First-principles data

DFT-LDA gives Bi4Te3 in C2/m a calculated VBM–CBM gap of 0.00 eV. PBE0@PBE gives GaTaC2 in R3m a calculated VBM–CBM gap of 1.96 eV. r2SCAN+rVV10 predicts that HfNi4As2(001) surface in P42/mnm (7.5 Å film) has a calculated VBM–CBM gap of 0.00 eV. DFT (PBE) predicts that MgHf2O5(001) surface in Cmcm (10.5 Å film) has a calculated VBM–CBM gap of 3.56 eV. DFT (PBEsol) predicts that InAl2PAs2(010) surface in Cm (4.1 Å film) has a calculated VBM–CBM gap of 1.84 eV. HSE06@PBE predicts that ordered Ge0.5Si0.5O2 in P21 has a calculated VBM–CBM gap of 6.10 eV. HSE06@PBE gives BeZnSeTe in P3m1 a calculated VBM–CBM gap of 2.07 eV. PBE+D3 predicts that Ag2S(010) surface in Cmcm (13.9 Å film) has a calculated VBM–CBM gap of 1.43 eV. Measurements on bulk Ag2S (P21/c) find a band gap of 0.9 eV (300 K). GW (G₀W₀@PBE) predicts that ordered Zr0.5Ti0.5O2 in C2/m has a calculated VBM–CBM gap of 4.36 eV. As measured, Zr0.5Ti0.5O2 (alloy, Pbcn) has a band gap of 3.65 eV (diffuse reflectance at room temperature). HSE06@PBE gives LaBiO2I2 in P4mm a calculated VBM–CBM gap of 2.41 eV. DFT (PBE) predicts that TiTaSi4(010) surface in Amm2 (5.3 Å film) has a calculated VBM–CBM gap of 0.00 eV. GW (G₀W₀@PBEsol) gives ZnHfO3 in R3c a calculated VBM–CBM gap of 5.16 eV. DFT (PBE) predicts that MgZn2O3(100) surface in C2 (4.8 Å film) has a calculated VBM–CBM gap of 2.01 eV. In the lab, MgZn2O3 (alloy, P63mc) shows a band gap of 3.99 eV (film, optical transmission). PBEsol0 predicts that TeSe2 in P1 has a calculated VBM–CBM gap of 0.93 eV. PBE+D4 gives the (110) surface of AlN in Fm-3m (10.1 Å film) a calculated VBM–CBM gap of 1.09 eV. Measurements on bulk AlN (wurtzite, P63mc) find a band gap of 6.2 eV (298 K). r2SCAN meta-GGA predicts that HfZrTiGeO8 in I-4 has a calculated VBM–CBM gap of 3.63 eV.